Simulation summary

Crystal, Symmetry, System, Method, Remark, Result, expt.
vacancy-ordered double perovskite cesium platinum iodide, -, -, HSE06@PBE, -, computed min. direct gap 1.303 eV, "optical gap = 1.3 eV (powder, UV-vis-NIR with integrating sphere)"
PtSeTe(11-20), P3m1, 5.9 Å film, PBEsol, -, surface formation energy 0.86 J m-2, -
Ti2NbN3, Immm, -, PBE, -, E_f -1.47 eV atom⁻¹, -
VMoN2, P-6m2, "Ru substituting for Mo, 1 in 8", r²SCAN+SOC, "doubtful: the average over energy may be far from the value at the Fermi level itself, and can even change the other way", density of states within about 0.4 eV of the Fermi energy 0.488 states/eV per atom, -